Simulation summary

Crystal & Symmetry & System & Method & Remark & Result & experimental value \\
\hline
Mn$_3$V$_2$O$_8$ & #2 & keeping the Zn$_3$V$_2$O$_8$ lattice & r²SCAN & - & mean distance to the nearest neighbour 1.785 Å; mean distance from the Mn site to its first shell of neighbours 2.047 Å & - \\
Na$_3$TeH & #221 & - & LDA & - & volume 20 Å³/atom & - \\
Mg$_2$ScPd$_3$ & #123 & - & AM05 & - & volume 16 Å³/atom & - \\
NbTiMn4 & F-43m & on the lattice of HfTiMn4 & mBEEF & doubtful & density of states within about 0.2 eV of the Fermi level 0.582 states/eV per atom; spin polarisation near the Fermi level 26.70 %; largest spin moment on one atom 1.898 μB & - \\
ordered GaP$_{0.5}$As$_{0.5}$ & #26 & - & PBEsol & - & calculated band gap 0.9 eV & GaP0.5As0.5 (alloy, F-43m): band gap 2.0 eV (300 K) \\
BaAuAlGe$_2$ & #107 & - & LDA & - & density of states within about 0.2 eV of the Fermi level 0.346 states/eV per atom & - \\
CsRb2Au3 & P4/mmm & - & PBEsol & - & shear modulus (Hill average) 8.58 GPa; Young's modulus (Hill average) 21.81 GPa; elastic constant C11 23.64 GPa; elastic constant C12 12.03 GPa; elastic constant C13 12.28 GPa & - \\
Ga5B3N6As2 & P3m1 & - & r²SCAN-L & doubtful: it includes the strain energy of another functional's geometry & formation energy -0.2 eV/atom & - \\